DFT results

HSE06 hybrid DFT gives AuRuTa (I4mm) a calculated energy band gap of 0.35 eV.
Measurements on Al2GaN3 (alloy, P63mc) find a band gap of 4.87 eV (film, optical transmittance and reflectance). HSE06 hybrid DFT gives Al$_2$GaN$_3$(010) surface (Cc) (4.7 Å film) a calculated energy band gap of 2.72 eV.
N12-SX predicts that Ba$_2$CaS$_3$(100) surface (Immm) (8.6 Å film) has a calculated energy band gap of 3.09 eV.
GAM predicts that SiTi$_2$ (P-62m) has a calculated energy band gap of 0.00 eV.
HSE06 hybrid DFT gives the (110) surface of Ni2AgAl3 (P4/mmm) (4.1 Å film) a calculated energy band gap of 0.00 eV.
HSE06 hybrid DFT predicts that Nb$_3$Ta$_{10}$(010) surface (P-1) (16.2 Å film) has a calculated energy band gap of 0.00 eV.
HSE06 hybrid DFT predicts that the (110) surface of Rb3As2 (C2/c) (6.3 Å film) has a calculated energy band gap of 0.00 eV.
HSE06 hybrid DFT gives Cd$_2$MgSTe$_3$Zn (Cm) a calculated energy band gap of 1.40 eV.
HSE06 hybrid DFT predicts that Be$_2$Mg$_4$S$_3$Se$_2$Te (Cm) has a calculated energy band gap of 2.48 eV.
HSE06 hybrid DFT gives the (100) surface of YGa4 (Imma) (6.6 Å film) a calculated energy band gap of 0.00 eV.
HSE06 hybrid DFT predicts that BPTa$_2$(11-20) surface (P6$_3$/mmc) (8.3 Å film) has a calculated energy band gap of 0.00 eV.
HSE06 hybrid DFT gives BiK$_4$S$_4$Sb$_3$Se$_4$ (Cm) a calculated energy band gap of 1.44 eV.